Computed values

compound; symmetry; system; theory; remark; result; experiment
Mn4TbSi2; P4_2/mnm, #136; -; r²SCAN; -; ΔEf -0.49 eV per atom; -
LuScO2; R-3m; -; r²SCAN; -; magnetization M 0.00 μB per atom; -
GePN3; Cc, #9; -; an independent-particle absorption spectrum (r²SCAN, shifted to HSE06's gap); -; "calculated absorption onset relative to the band gap 0.01 eV; birefringence at 589 nm 0.104; real refractive index (589 nm) 2.05"; -
MoCaSr2O6; P2_1/c, #14; -; r²SCAN+rVV10; -; "shear modulus 64 GPa; elastic modulus 165 GPa"; -
ZnFe4; I4/m, #87; -; r²SCAN, with independent particles; -; "film extinction coefficient at 193 nm 1.44; optical constant n of the film at a wavelength of 193 nm 1.72; thickness needed to block 193 nm light to OD 3 75 nm"; -
ErNi2Ge2; I4/mmm; -; r²SCAN; -; "intraband plasma energy at the r2SCAN level 4.99 eV; r2SCAN resistivity of a square wire of width 8 nm at 300 K 23.1 μΩ-cm; phonon-limited resistivity at 77 K from the Ziman formula (r2SCAN) 4.28 μΩ-cm; Drude momentum relaxation time at T = 300 K calculated with r²SCAN 8.6 fs; phonon-limited (1/ρ)(dρ/dT) at T = 300 K from r2SCAN 0.353 % per K; electrical resistivity anisotropy ratio (max/min) 1.93"; -
Sc5AsSe4; Immm, #71; -; anisotropic Eliashberg theory in r²SCAN; -; anisotropic Migdal–Eliashberg critical temperature Tc calculated with r²SCAN 3.5 K; -
SnPdSe3; C2/m, #12; -; r²SCAN+rVV10; -; "shear modulus 13 GPa; elastic modulus 33 GPa"; -
LuCuS2; P3m1; -; r²SCANh; without LO-TO splitting; highest optical phonon frequency at Γ 348 cm⁻¹; -
Ta5Ge3; I4/mcm; -; r²SCAN; -; V/N 16.5 Å³ per atom; -
Ga2BeTe4; I-4, #82; -; r²SCANh; -; εs 10.6; -
(131) AlMn3V2 surface; Cmmm, #65; -; r²SCAN; -; specific surface energy 2.03 J m⁻²; -
ScRuB4; Cmmm; -; r²SCAN, with independent particles; -; "film extinction coefficient at 365 nm 2.40; optical constant n of the film at a wavelength of 365 nm 2.94"; -
GaZrCu2; Fm-3m, #225; -; r²SCAN; -; "shear modulus 44 GPa; elastic modulus 120 GPa"; -
WSeS; P-3m1; -; a photodiode's simulation (drift-diffusion, with HSE06's gap and carriers and r²SCAN+rVV10's spectrum); -; product of 3 dB bandwidth and QE 0.00 GHz; -
TmVO4; I41/amd; window: 700 1400; PBEsol; -; "position of the strongest Raman peak between 700 and 1400 cm⁻¹ 911 cm⁻¹; Raman efficiency of the most intense line between 700 and 1400 cm⁻¹ 557.4 10⁻⁹ per cm and steradian; total Raman scattering efficiency in the 700–1400 cm⁻¹ range (excluding LO modes) 843.1 10⁻⁹ per cm and steradian; Raman area ratio A_peak/A_total (strongest peak within 700–1400 cm⁻¹ over full spectrum) 37 %; maximum zone-center phonon frequency without the nonanalytic correction 911 cm⁻¹"; highest zone-centre phonon 894 cm⁻¹ (Raman)
Sn2GeO6; P4_2/mnm, #136; -; r²SCAN; -; "shear modulus 111 GPa; elastic modulus 285 GPa"; -
ZrSnB2O6; R-3, #148; -; r²SCANh, of the electrons alone, at long wavelengths; -; "birefringence δ 0.083; refractive index 2.018"; -
CaPdSn; Pnma; -; r²SCAN+rVV10; -; incompressibility 77 GPa; -
HfAgKTe3; P2_1/m, #11; -; r²SCAN; -; magnetization M 0.00 μB per atom; -
MoTe2O7; P21/c; -; r²SCAN+rVV10; -; "shear modulus 26 GPa; elastic modulus 64 GPa"; -
Cr5Si3; I4/mcm; -; r²SCAN; -; incompressibility 139 GPa; -
SrPtSb2; Cmcm; -; r²SCAN+rVV10; -; V/N 26.6 Å³ per atom; -
GdSbTe3; Pnma; -; r²SCAN+rVV10; -; V/N 32.3 Å³ per atom; -
ZrMnSi; Pnma; -; r²SCAN+rVV10; only rough, in a semimetal; ωp,mid/ωp,max (principal values) 0.80; -
LiGeSbSe3; P1, #1; -; r²SCAN+rVV10; -; V/N 23.4 Å³ per atom; -
chalcopyrite BeSiAs2; -; -; G0W0@r²SCAN (with r²SCAN's spin-orbit coupling added); -; "calculated min. direct gap (G0W0, incl. SOC) 1.87 eV; calculated offset of the smallest direct gap above the band gap in G0W0 with SOC 0.05 eV"; -
(20-21) Mn3LuB2 surface; P6/mmm, #191; -; r²SCAN; -; specific surface energy 2.24 J m⁻²; -
Pb2As3O6Br; P2_1/m, #11; -; r²SCAN+rVV10; -; incompressibility 33 GPa; -
ZnCdSi2P4; I-4, #82; -; r²SCAN; -; "theoretical density 3.71 g/cm^3; E_compound − E_competing phases 13 meV/atom; crystal binding energy relative to isolated atoms 3.52 eV per atom"; -
In2AuY; Cmcm, #63; spin-orbit: if heavy; the Boltzmann equation for a metal (on r²SCAN's electron-phonon coupling, with PBEsol's spin-orbit correction); -; "phonon contribution to the electrical resistivity at 300 K at the r2SCAN level, with any spin-orbit coupling (SOC) correction included 39.80 μΩ-cm; electrical resistivity due to phonon scattering at 300 K along the least resistive direction 31.12 μΩ-cm; electrical resistivity anisotropy ratio (max/min) 1.63; electron mean free path λ at 300 K (r2SCAN, with any SOC correction) 6.5 nm; electron Drude lifetime τD at T = 300 K from r2SCAN, with spin–orbit correction if any 8.9 fs; r2SCAN square-wire resistivity ρ (w = 8 nm, T = 300 K, any SOC correction included) 47.5 μΩ-cm"; -
BaZrTeO6; P-31c; -; MPB, on r²SCAN with the gap of HSE06; -; minimum center-to-center spacing of two waveguides at a wavelength of 633 nm 1391 nm; -